Formula & Space group & System & Theory & Remark & Result & experiment \\
\hline
intermetallic Ho$_{4}$PdGa$_{12}$(110) & Im-3m & - & DFT (r2SCAN) & - & surface energy γ 1.1 J/m^2 & - \\
K$_{2}$S$_{3}$O$_{6}$ & Pnma & - & hybrid DFT (HSE06) & - & computed energy gap 5.1 eV & - \\
lithium cadmium antimonide LiCdSb & P6$_{3}$mc & - & AFQMC on cohesion (against r2SCAN) & - & change in cohesive energy on going from DFT to auxiliary-field QMC 0.06 eV per atom & - \\
intermetallic Ti$_{3}$MoRh & Cmcm & - & DFT (r2SCAN) & the crystal is unstable & energy released on H$_{2}$ uptake 1.71 eV per molecule & - \\
MoAlB MAB phase & - & - & derived from r2SCAN and from the RPA on formation and cohesion (on r2SCAN's orbitals) & - & RPA–DFT formation energy discrepancy 0.03 eV per atom & - \\
barium gold phosphide BaAuP & P6$_{3}$/mmc & - & DFT (r2SCAN) & - & atomic volume 26 Å^3/atom & - \\
samarium aluminum sulfide Sm$_{4}$AlS$_{2}$ & Cmcm & - & r2SCAN+rVV10 & - & enthalpy of formation -1.5 eV per atom & - \\
TlSr$_{2}$YCu$_{2}$O$_{7}$ & P4/mmm & - & DFT (r2SCAN) & - & atomic volume 13 Å^3/atom & - \\
distorted infinite-layer CaFeO$_{2}$ & - & - & UppASD on a fit to orders in HSE06 & - & AFM transition temperature T_N (as used in spin dynamics) 399 K; frequency of the highest-energy spin-wave excitations at room temperature 9.7 THz; linewidth of the highest-frequency magnons at room temperature 1.9 THz & - \\
copper nickel oxide CuNi$_{3}$O$_{6}$ & P-1 & double counting: following, bands: r2scan, kelvin: 600 & r2SCAN+DMFT at 600 K & - & relative DMFT spectral weight of the magnetic ions at the poorer gap edge (taken as 0 for no gap or a gap set by a wide band) 0.00 % & - \\
lanthanum zinc oxide La$_{4}$Zn$_{2}$O & I4/mmm & - & DFT (r2SCAN) & - & bulk modulus B$_{0}$ 58 GPa & - \\
scandium tantalum nitride Sc$_{3}$TaN$_{4}$ & P6$_{3}$/mmc & - & DFT (r2SCAN) & - & magnetization M 0.0 μB per atom & - \\
magnesium tin fluoride Mg$_{2}$SnF$_{6}$ & P-31m & - & DFT (r2SCAN) & - & atomic volume 14 Å^3/atom & - \\
AgI & F-43m & - & DFT (r2SCAN) & - & shear modulus G 5 GPa; Young's modulus (Y) 14 GPa & AgI (β, P63mc): shear modulus = 4.4 GPa, Young's modulus = 12 GPa \\
zinc vanadium oxide ZnVO$_{3}$ & C2/c & start: r²SCAN+U & spin-polarised G0W0@r2SCAN+U & - & energy of the lowest unoccupied d state above the CBM (G0W0 from r2SCAN+U) 0.00 eV & - \\
Sr$_{4}$As$_{2}$O & I4/mmm & - & hybrid DFT (HSE06) & - & computed minimum direct band gap 1.90 eV & - \\
copper zinc telluride CuZnTe$_{2}$ & I-42d & - & r2SCAN+rVV10 & - & computed energy gap 0.0 eV & - \\
magnesium vanadium oxide Mg$_{5}$VO$_{6}$ & P2/m & bands: r2scan, kelvin: 600 & r2SCAN+DMFT on the frontier bands at 600 K & - & single-axis instantaneous local moment (frontier-band DMFT) 2.99 μ_B & - \\
zinc chromium fluoride ZnCrF$_{5}$ & C2/c & start: HSE06 & spin-polarised G0W0@HSE06 & - & height of the lowest empty d state above the conduction band bottom from one-shot GW on top of HSE06 0.00 eV & - \\
intermetallic Hf$_{2}$Zn$_{3}$(170) & Cmcm & - & DFT (r2SCAN) & - & workfunction 4.2 eV & - \\
Hg3Al2Se6 & R3 & - & DFT (r2SCAN) & - & shear modulus G 15 GPa; Young's modulus (Y) 39 GPa & - \\
titanium iridium oxide Ti$_{3}$IrO & Cmcm & - & DFT (r2SCAN) & - & magnetization M 0.0 μB per atom & - \\
beryllium indium sulfide BeIn$_{2}$S$_{4}$ & I-42m & - & DFT (r2SCAN) & - & shear modulus G 24 GPa; Young's modulus (Y) 62 GPa & - \\
C6H8O2N3Cl & P21/c & - & r2SCAN+D4 & - & atomic volume 10 Å^3/atom & volume = 10.38 Å³/atom (298 K, diffraction) \\